B3LYP predicts that tetragonal IrEuGe3 [I4mm, No. 107] has a bulk modulus B0 of 82 GPa. Experimentally, it has a bulk modulus of 101.4 GPa (powder, synchrotron XRD in neon). RPA gives cubic cesium lead chloride (geometry from r2SCAN plus rVV10 nonlocal correlation) a bulk modulus B0 of 26 GPa. Experiment gives it a bulk modulus of 20.5 GPa (cubic perovskite, 323 K, adiabatic, from single-crystal constants, pulse ultrasonic elastic constants). r²SCAN predicts that cubic Rh3Ce [Pm-3m, No. 221] has a heat of formation of -0.66 eV per atom. AM05 predicts that A15 niobium-tin [Pm-3n, No. 223] has a net magnetization of 0.00 μ_B/atom. r2SCAN+D3 predicts that Zr2Ag [I4/mmm] has a heat of formation of -0.10 eV per atom. r²SCAN predicts that monoclinic EuKPSe4 [P21/m, No. 11] has a calculated E_gap of 0.11 eV. Experiment gives it a band gap of 1.88 eV. LDA predicts that K3YF6 [P21/c] has a calculated direct gap Eg^dir of 6.83 eV. B3LYP predicts that MoB-type tungsten monoboride has an a-axis length of 3.148 Å and a c of 17.042 Å. When it is measured, a = 3.115, c = 16.92 Å (α-MoB type, tetragonal). r2SCAN0 predicts that LiOH [P4/nmm] has a heat of formation of -1.67 eV per atom. When it is measured, the formation enthalpy is -487.5 kJ/mol (298 K, reaction-solution calorimetry). B3LYP predicts that hexagonal In2SrAs2 [P63/mmc, No. 194] has a mean atomic volume of 29.9 Å³ per atom. GGA-PBE gives orthorhombic silicon disulfide a heat of formation of -0.68 eV per atom. Measurements on it find a formation enthalpy of -250.6 kJ/mol (298 K). vdW-DF-cx gives Co2FeGa [Fm-3m] a heat of formation of -0.23 eV per atom. When it is measured, the formation enthalpy is -103.2 kJ/mol (powder, 298 K, high-temperature direct synthesis calorimetry). r2SCAN+rVV10 gives tetragonal Ag2KPS4 [I-42m, No. 121] a mean atomic volume of 22.1 Å³ per atom. Experimentally, Ag2KPS4 (I-42m) has a volume of 22.56 Å³/atom (diffraction). revPBE+D3 predicts that tetragonal ordered In0.5Al0.5P [I-42d, No. 122] has a heat of formation of -0.34 eV per atom. r²SCAN gives tetragonal Ga5Ba4LiSe12 [P-421c, No. 114] a calculated E_gap of 2.40 eV. optB88-vdW gives beta-potassium hexafluoroaluminate a calculated E_gap of 6.74 eV. optB86b-vdW predicts that rock salt lithium hydride has a bulk modulus B0 of 35 GPa. Measurements on LiH (Fm-3m) find a bulk modulus of 33.6 GPa (polycrystal, 298 K, isothermal, 7Li isotope, Murnaghan fit, static compression). PBE+D3 predicts that tetragonal Ga3Rh [P42/mnm, No. 136] has an a-axis length of 6.498 Å and a c of 6.536 Å. In the lab, Ga3Rh (P42/mnm) shows a = 6.481, c = 6.527 Å (powder XRD). LAK predicts that cubic Pt3Ho [Pm-3m, No. 221] has a mean atomic volume of 17.8 Å³ per atom. Experiment gives Pt3Ho (Pm-3m) a volume of 16.78 Å³/atom (diffraction). LC-ωPBE predicts that orthorhombic Li2SiO3 (lithium metasilicate) [Cmc21, No. 36] (at the r2SCAN geometry) has a calculated direct gap Eg^dir of 13.22 eV. B3LYP gives 1T-CrTe2 [P-3m1] a mean atomic volume of 29.4 Å³ per atom. r2SCANh gives γ-copper(I) bromide a calculated direct gap Eg^dir of 1.79 eV. Measurements on CuBr (F-43m) find a band gap of 2.94 eV (298 K). HSE predicts that monoclinic ZnNa2Ge2S6 [Cc, No. 9] (at the r2SCAN geometry) has a calculated direct gap Eg^dir of 3.49 eV. In experiments on it, the band gap is 3.25 eV. PBE+D3 predicts that B2 NiAl [Pm-3m] has a shear modulus (isotropic average) of 81.9 GPa, a polycrystalline Young's modulus E of 212 GPa, a Poisson coefficient ν in the isotropic approximation of 0.297, a C11 of 227 GPa, a C12 of 148 GPa and a C13 of 148 GPa. Measurements on it find a shear modulus of 76 GPa, a Young's modulus of 184 GPa (293 K), a Poisson's ratio of 0.318 (ultrasonic pulse-echo), a C11 of 212 GPa and a C12 of 143 GPa (B2, single crystal, 298 K).